DFT results

Task: estimate the rVV10 result for F (Fmmm) (at 3 GPa) (remark: doubtful: two programs disagree under rVV10).
Answer: atomic volume 11.9 A^3/atom

Q: What does LDA give for MgZnGeSiP4 (I-4)?
A: The average electron effective mass is 0.49 m₀.

Q: What does PET-OMat-S (machine-learned potential) give for cubic Li1 Ni4 Sb1 (F-43m, #216)?
A: The K0 is 131 GPa.

Q: What does HSE give for Cu3Sn (P63/mmc) (-1.5% biaxial strain in the (11-20) plane)?
A: The min. optical phonon freq. at Γ (imag. as negative) is 83.54 cm⁻¹.

Q: What does r2SCAN+D3(BJ) give for rhombohedral H1 Nb1 S2 (R3m, #160)?
A: The atomic volume is 14.9 A^3/atom.

Task: estimate the HSE result for rhombohedral Ba2 Bi1 O6 Os1 (R-3, #148) (uniaxial strain ε = +1.5% along [1-100]) (remark: not the ground state; without LO-TO splitting).
Answer: maximum zone-center phonon frequency (no LO-TO splitting) 750 cm⁻¹

Q: What does GGA-PBEsol give for rhombohedral Mg1 S1 Se4 Zn4 (R3m, #160)?
A: The K0 is 63 GPa.

Q: What does HSE give for cubic Cu4 Mg1 Sc1 (F-43m, #216) (+2% axial strain along [111] at fixed cross-section)?
A: The DOS near EF (about ±0.2 eV) is 0.423 states/eV per atom, the E(ε) − E(0) is 3.099 meV per atom and the uniaxial normal stress (compression negative) is 3.316 GPa.

Task: estimate the r2SCAN+rVV10+SOC result for cubic Ca1 F6 Si1 (Fm-3m, #225).
Answer: average electron effective mass 0.63 m₀

Task: estimate the DSH result for tetragonal Li5 P1 S1 (P4/mmm, #123).
Answer: calculated smallest valence-to-conduction band gap at the same k-point 3.400 eV

Q: What does r2SCAN+rVV10 give for Sn3TeSe5 (R3) (remark: without LO-TO splitting)?
A: The maximum zone-center phonon frequency (no LO-TO splitting) is 241 cm⁻¹.

Q: What does rVV10 give for trigonal Mo4 S3 Se3 Te2 (P3m1, #156)?
A: The C44 is 13.58 GPa and the Poisson's ratio from the Hill-averaged bulk and shear moduli is 0.232.

Task: estimate the PET-MAD-S 1.6 (machine-learned potential) result for YRh2NiB (P4/mmm) (+2% uniaxial strain along [100]) (remark: without LO-TO splitting).
Answer: maximum zone-center phonon frequency (no LO-TO splitting) 541 cm⁻¹

Q: What does GGA-PBEsol give for orthorhombic Cu2 Ge1 S3 (Imm2, #44) (uniaxial strain ε = +2.4% along [001]) (remark: without LO-TO splitting)?
A: The maximum zone-center phonon frequency (no LO-TO splitting) is 385 cm⁻¹.

Task: estimate the PBEsol+DMFT result for orthorhombic Al1 F5 Mn1 (Immm, #71) (+2.4% (100) biaxial strain, out-of-plane dimension fixed).
Answer: calculated band gap 7.17 eV

Task: estimate the HSE result for orthorhombic C2 Nb1 W1 (Pmm2, #25).
Answer: atomic volume 10.8 A^3/atom

Q: What does AM05 give for rhombohedral Cd2 Mg5 Se7 (R3m, #160)?
A: The directionally averaged hole effective mass (harmonic mean) is 0.494 m₀.

Task: estimate the HSE result for hexagonal Fe3 Ga1 Si2 (P6/mmm, #191) (ε_biax = +1.6% in the (0001) plane).
Answer: calculated band gap 0.00 eV

Q: What does DD-PBE0 give for monoclinic Cs4 Pt2 S2 Se1 Te1 (Cm, #8) (pressure: 8 GPa)?
A: The calculated band gap is 2.07 eV.

Q: What does HSE give for cubic Ba2 In1 O6 P1 (Fm-3m, #225) (ε_biax = +2.25% in the (001) plane)?
A: The calculated band gap is 1.99 eV.

As measured, Ag1 Ti1 (P4/mmm) has a volume of 17.17 Å³/atom (diffraction).
Q: What does GGA-PBEsol give for tetragonal Ag1 Ti1 (P4/mmm, #123)?
A: The atomic volume is 16.3 A^3/atom.

Task: estimate the GGA-PBEsol result for Pb5Se3Te2 (C2/m).
Answer: enthalpy of formation -0.46 eV atom⁻¹

Q: What does GGA-PBEsol give for monoclinic Br1 Fr1 I2 Rb2 (Cm, #8)?
A: The K0 is 11 GPa.

Q: What does HSE give for Pb2AlTaO6 (Fm-3m)?
A: The atomic volume is 12.0 A^3/atom.

Task: estimate the HSE result for tetragonal Mo6 Nb1 Ta1 (P4/mmm, #123) (ε_biax = +2% in the (100) plane).
Answer: DOS near EF (about ±0.2 eV) 0.389 states/eV per atom, E(ε) − E(0) 14.22 meV per atom and mean in-plane stress (negative in compression) 7.162 GPa

As measured, CoPt (P4/mmm) has an ordered moment of 1.7 μB (for Co, on a powder).
Task: estimate the LDA+SOC result for L10 CoPt (P4/mmm) (+2% uniaxial strain along [001]).
Answer: DOS near EF (about ±0.2 eV) 1.229 states/eV per atom, largest on-site spin moment 1.743 μ_B and max. abs. orbital moment on a single atom 0.091 μ_B

Q: What does HSE give for cubic Nb1 O1 (Pm-3m, #221) (ε_biax = +1% in the (110) plane) (remark: without LO-TO splitting)?
A: The maximum zone-center phonon frequency (no LO-TO splitting) is 502 cm⁻¹.

Q: What does r2SCAN0 give for SrTiF6 (R-3m)?
A: The calculated smallest valence-to-conduction band gap at the same k-point is 7.873 eV.

Q: What does DD-r2SCANH give for Mg2SnO4 (P-3m1)?
A: The calculated smallest valence-to-conduction band gap at the same k-point is 5.195 eV.

Task: estimate the M06-2X result for rhombohedral F6 Sn1 Zn1 (R-3, #148).
Answer: calculated band gap 7.95 eV

Task: estimate the optB86b-vdW result for rhombohedral Al5 P3 Sb2 (R3m, #160) (remark: doubtful: it includes the strain energy of another functional's geometry).
Answer: enthalpy of formation -0.38 eV atom⁻¹

Q: What does r²SCAN give for Y2HfZrN2O4 (C2) (on the lattice of La2HfZrN2O4)?
A: The ⟨dNN⟩ is 2.191 Å and the ⟨d⟩ from the Y site to its 5 NNs is 2.384 Å.